Calculated properties

DFT-PBEsol gives W2IrAg (Pmm2) a bulk modulus of 294 GPa.
DFT (LDA) predicts that B2 ruthenium aluminide (at 12 GPa) has a bulk modulus of 286 GPa. As measured, RuAl (Pm-3m) at ambient pressure has a bulk modulus of 208 GPa.
DFT-PBEsol gives indium nitride (InN) (Cmc2_1) a bulk modulus of 135 GPa. Experiment gives InN (wurtzite, P63mc) a bulk modulus of 125 GPa (X-ray diffraction).
DFT-PBEsol predicts that WAlC2 (P3m1) has a bulk modulus of 190 GPa.
DFT-PBEsol predicts that chalcopyrite silver aluminium selenide has a bulk modulus of 62 GPa.
PET-OMAD-S (machine-learned potential) gives ScGaPAs (R3m) (on the lattice of InGaPAs) a bulk modulus of 67 GPa.
DFT-PBEsol predicts that gallium nitride (GaN) (-1% uniaxial strain along [0001]) has a bulk modulus of 195 GPa. When unstrained GaN (P63mc) is measured, the bulk modulus is 180 GPa.
DFT-PBEsol predicts that defect chalcopyrite HgGa2S4 (I-4) has a bulk modulus of 41 GPa. When it is measured, the bulk modulus is 48.1 GPa (defect chalcopyrite, powder, high-pressure experiment).
PET-OMAD-S (machine-learned potential) predicts that rock-salt zirconium carbide (at 12 GPa) has a bulk modulus of 258 GPa. In the lab, ZrC (Fm-3m) at ambient pressure shows a bulk modulus of 220 GPa (single crystal, 298 K).
PET-MAD-S 1.6 (machine-learned potential) gives TiRuAgAl (I-4m2) a bulk modulus of 160 GPa.
DFT-PBEsol gives niobium arsenide (NbAs) (I4_1md) a bulk modulus of 178 GPa. In experiments on it, the bulk modulus is 179.6 GPa (tetragonal, powder, 300 K, high-pressure XRD).
DFT-PBEsol gives sphalerite (zinc sulphide) (-1% uniaxial strain along [110]) a bulk modulus of 81 GPa. When unstrained ZnS (zincblende, F-43m) is measured, the bulk modulus is 75 GPa.
DFT-PBEsol gives antiperovskite Sc3AlC (Pm-3m) a bulk modulus of 106 GPa.
PET-OMAD-S (machine-learned potential) gives RbLaO2 (R-3m) a bulk modulus of 89 GPa.
PET-MAD-S 1.6 (machine-learned potential) predicts that SnSi5 (I-4m2) has a bulk modulus of 77 GPa.
DFT-PBEsol gives YScIn2N4 (P4mm) a bulk modulus of 179 GPa.